r²SCAN run on Ta6Cr5Mn (space group Immm), (001) surface, 19.4 Å film finished: density of states within about 0.2 eV of the Fermi level = 0.956 states/eV per atom
vdW-DF-cx run on Ti₂CoNi₂Si₁₀ (space group R3̄m, #166), neutral point defect V_Si (next to 1 Co, 3 Ni and 6 Si), 45 atoms/cell finished: density of states within about 0.4 eV of the Fermi level = 0.350 states/eV per atom
r²SCAN+SOC run on ScAg₈ (space group I4/mmm, #139), (110) surface, 12.2 Å thin film finished: work function = 4.06 eV
HSE run on TaNbO₅ (space group Cc, #9), point defect Re_Ta, 1 out of 4 finished: substitution energy = 5.74 eV
PET-OMat-S (machine-learned potential) run on Sc₂HfZr₅N₈ (space group I4/mmm, #139) finished: transverse speed of sound in a polycrystal = 4.533 km/s, elastic Debye temperature = 654.8 K
r²SCAN run on CmSe₂ (space group P4/nmm, #129) finished: density of states within about 0.4 eV of the Fermi level = 0.171 states/eV per atom, largest spin moment on one atom = 6.804 μB
r²SCAN+rVV10 run on Co₃NiAl₄ (space group P4/mmm, #123), neutral point defect V_Ni, 32-atom supercell, elemental reference states (remark: doubtful) finished: formation energy = 1.34 eV
optB88-vdW run on chalcopyrite MgSiAs₂ (space group I4̄2d, #122) finished: theoretical widest gap near the Fermi level = 1.450 eV, theoretical gap between filled and empty levels = 1.450 eV [lab value: band gap = 1.83 eV]
GGA-PBEsol run on La₂OSe₂ (space group Cmc2₁, #36), (100) surface, 6.2 Å thin film finished: surface energy = 0.90 J/m2
HSE run on MgPd₂ (space group Pnma, #62), (010) surface, 8.2 Å thin film finished: density of states within about 0.2 eV of the Fermi level = 0.174 states/eV per atom
r²SCAN+rVV10 run on Ta₂Ru₃Co₃ (space group Pmm2, #25), point defect Ni_Co (site 1 of 2), 1 out of 12 finished: density of states within about 0.4 eV of the Fermi level = 1.004 states/eV per atom
HSE run on Mg₆ZnIn₂ (space group P6̄2m, #189), point defect Cd_Mg (12-fold site), 1 out of 18 finished: density of states within about 0.4 eV of the Fermi level = 0.342 states/eV per atom
vdW-DF-C09 run on CdSnSeTe (space group R3m), sheet, 4 layers finished: theoretical band gap = 0.00 eV
r²SCAN run on rhombohedral BaTiO₃, point defect Cr_Ti, 1 out of 9 finished: net spin moment of the cell = 2 μB, largest spin moment on one atom = 1.786 μB
r²SCAN+rVV10 run on MoBiF₆ (space group R3̄, #148) finished: largest spin moment on one atom = 1.979 μB
rVV10 run on Mg₃Ir₂ZnSi₂ (space group P3m1, #156), point defect Mn_Mg (next to 4 Ir, 4 Mg and 3 Si), 1 out of 12 (remark: doubtful: it includes the strain energy of another functional's geometry) finished: substitution energy = 0.96 eV
HSE run on Ru₂Co₂CuAl₅ (space group P4/mmm, #123), (110) surface, 6.3 Å thin film finished: work function = 4.76 eV
OFR2 run on NaAgF₆ (space group R3̄, #148), point defect K_Na, 1 out of 4 finished: substitution energy = -0.25 eV
GGA-PBEsol run on Ta2VO6 (space group C2/m) finished: elastic Debye temperature = 392.9 K
r²SCAN run on Ca₅Ag (space group C2/m, #12), (100) surface, 12.1 Å thin film finished: surface energy = 0.53 J/m2
GGA-PBEsol run on MnFe₂Ni₃ (space group Amm2, #38), (110) surface, 4.9 Å thin film finished: density of states within about 0.2 eV of the Fermi level = 1.159 states/eV per atom, spin polarisation near the Fermi level = -49.00 %, largest spin moment on one atom = 3.649 μB
HSEsol run on SrAg₅In (space group I4̄m2, #119), (100) surface, 10.8 Å thin film finished: work function = 3.98 eV
HSE run on Ti4GaGe7 (space group C2), neutral Ga vacancy, 48-atom cell finished: density of states within about 0.4 eV of the Fermi level = 0.281 states/eV per atom
rev-vdW-DF2 run on Sn₄SeS₃ (space group Cm, #8) finished: median energy of the optical transitions = 2.504 eV, energy of mixing from SnSe and SnS in the Cmcm structure = 5.752 meV/atom